First-principles data

Task: estimate the DFT-r2SCAN result for Mn3RuSe8 (R-3).
Answer: net magnetization 0.26 Bohr magnetons per atom

Q: What does MACE-MPA-0 (machine-learned potential) give for FeB4 (Pnnm)?
A: The ΔHf is -0.20 eV per atom.

Q: What does DFT (LDA) give for TiHf3Se8 (C2/m)?
A: The volumetric mass density is 7.427 g cm⁻³, the average nearest-neighbor distance ⟨dNN⟩ is 2.549 Å, the lattice constant a is 12.99 Å, the b-axis lattice constant is 7.274 Å, the cell parameter along the c axis is 5.749 Å and the cell angle beta (conventional cell) is 90.21 °.

Q: What does PBE+D3(BJ) give for 2H-tungsten(IV) selenide (+0.5% biaxial strain in the (0001) plane) (remark: without LO-TO splitting)?
A: The top zone-centre optical mode is 304 cm^-1.
Measurements on unstrained WSe2 (P63/mmc) find a highest zone-centre phonon of 310 cm⁻¹ (resonant Raman scattering).

Q: What does DFT-PBE give for AgCrS2 (R3m)?
A: The lattice constant a is 3.542 Å, the cell parameter along the c axis is 20.35 Å, the volumetric mass density is 5.046 g cm⁻³ and the average nearest-neighbor distance ⟨dNN⟩ is 2.412 Å.
When AgCrS2 (R3m) is measured, a = 3.487 Å.

Q: What does DFT-PBEsol give for GeCO4 (F-43m) (remark: doubtful: it includes the strain energy of another functional's geometry)?
A: The ΔHf is -1.01 eV per atom.

Q: What does DFT-PBE give for AlRhTi2 (P4/mmm)?
A: The ΔHf is -0.52 eV per atom.

Task: estimate the DFT-PBE result for HfTi3O8 (C2/m).
Answer: directional harmonic mean hole mass ⟨1/mh*⟩⁻¹ 2.847 m₀

Q: What does DFT-PBE give for NbTiSr2O6 (I4/m)?
A: The atomic volume is 12.8 Å^3/atom.

Task: estimate the DFT (LDA) result for ZnCdMg2O4 (P4mm).
Answer: directional harmonic mean hole mass ⟨1/mh*⟩⁻¹ 0.645 m₀

Task: estimate the PBE+D3(BJ) result for NbHf3S8 (P2/m).
Answer: ΔHf -1.53 eV per atom

Task: estimate the PBE+D3(BJ) result for KLiTe2 (P63/mmc) (at 1 GPa).
Answer: atomic volume 31.8 Å^3/atom

Q: What does DFT-PBE give for SnMn2FeO6 (R3) (remark: not the ground state)?
A: The atomic volume is 11.1 Å^3/atom.

Task: estimate the DFT-r2SCAN result for LaYTaNbO8 (P2).
Answer: volumetric mass density 6.684 g cm⁻³, average nearest-neighbor distance ⟨dNN⟩ 1.988 Å, lattice constant a 5.207 Å, b-axis lattice constant 5.594 Å, cell parameter along the c axis 5.402 Å and cell angle beta (conventional cell) 96.28 °

Q: What does r2SCAN+D3(BJ) give for Hf4ZrS2Se8 (P3m1)?
A: The ΔHf is -1.62 eV per atom.

Task: estimate the GFN1-xTB (tight binding) result for CuAu-ordered GaAlAs2 (+0.5% uniaxial strain along [100]).
Answer: atomic volume 22.9 Å^3/atom

Task: estimate the AM05 result for antifluorite cuprous telluride (remark: doubtful: so small a gap may close between the k-points).
Answer: calculated electronic band gap 0.05 eV
Experimentally, Cu2Te (phase not stated) has an optical gap of 1.08 eV.

Task: estimate the MACE-MPA-0 (machine-learned potential) result for NbTaAl2Ca4O12 (I4/mmm).
Answer: softest optical mode frequency at q = 0 (negative if unstable) -219.1 cm^-1

Q: What does DFT-PBE give for cubic Laves phase Cr2Hf?
A: The atomic volume is 14.9 Å^3/atom.

Task: estimate the DFT-r2SCAN result for Pd2Si (P-62m) (-1.2% uniaxial strain along [1-100]).
Answer: near-Fermi-level density of states (DOS, window half-width ≈ 0.2 eV) 0.205 states/eV per atom, E_strain 0.570 meV per atom and uniaxial stress (+ tensile, − compressive) -1.156 GPa

Task: estimate the PET-OMAD-S (machine-learned potential) result for Zn2AuNi2Ti (P4mm) (-2.4% biaxial strain in the (100) plane, other dimensions held).
Answer: E_strain 15.25 meV per atom and mean biaxial stress (tension positive) -8.215 GPa

Task: estimate the PET-OMat-S+D3(BJ) (machine-learned potential) result for Ga4Se3S (R3m).
Answer: Hill-averaged shear modulus GH 18.76 GPa, E_Hill 46.96 GPa, c11 96.47 GPa, c12 26.90 GPa, c13 9.97 GPa and c33 35.89 GPa

Q: What does DFT-PBE give for Li3Na3Sb2 (P3m1)?
A: The c13 is 4.30 GPa, the c33 is 54.77 GPa and the c44 is 8.15 GPa.

Q: What does rev-vdW-DF2 give for AlB2N3 (Cmcm) (at 4 GPa)?
A: The atomic volume is 9.6 Å^3/atom.

Q: What does DFT-r2SCAN give for Sc4Y3N7 (C2/m) (C2/m order with 52% unlike pairs)?
A: The volumetric mass density is 5.007 g cm⁻³, the average nearest-neighbor distance ⟨dNN⟩ is 2.270 Å, the lattice constant a is 14.43 Å, the b-axis lattice constant is 3.318 Å, the cell parameter along the c axis is 8.142 Å and the cell angle beta (conventional cell) is 112.1 °.

Q: What does DFT-PBEsol give for MoNbAs2 (P-6m2) (+3.6% shear strain between [1-100] and [11-20])?
A: The near-Fermi-level density of states (DOS, window half-width ≈ 0.2 eV) is 0.699 states/eV per atom, the E_strain is 4.365 meV per atom and the tangential stress is 2.413 GPa.

Task: estimate the DFT-r2SCAN result for CrCuBaF7 (C2).
Answer: calculated gap between occupied and unoccupied bands at the sampled k-points (may overestimate the band gap, reported as 0 below 0.1 eV) 1.14 eV

Q: What does DFT-r2SCAN give for Nb2Cr2ZrN5 (Imm2) (remark: not the ground state; doubtful: differences from other cells or methods may come from unequal k-meshes, smearings or other settings)?
A: The maximum spin magnetic moment on a single atom is 2.420 Bohr magnetons.

Q: What does HSE06@PBE give for NbTaNa2O6 (P4/mmm)?
A: The calculated minimum direct energy gap is 3.924 eV.

Q: What does DFT-PBEsol give for Zn3MgTe4 (P63mc) (on the lattice of Zn3CdTe4)?
A: The average nearest-neighbor distance ⟨dNN⟩ is 2.652 Å and the average distance from the Mg site to its 4 nearest neighbors is 2.771 Å.

Task: estimate the MACE-MPA-0 (machine-learned potential) result for Ag3Na3O2I2 (P-4m2) (+2% biaxial strain in the (001) plane).
Answer: atomic volume 21.0 Å^3/atom

Task: estimate the CHGNet 0.3.0 (machine-learned potential) result for hexagonal trisodium antimonide (P63/mmc).
Answer: atomic volume 30.4 Å^3/atom
In the lab, Na3Sb (P63/mmc) shows a volume of 29.48 Å³/atom (diffraction).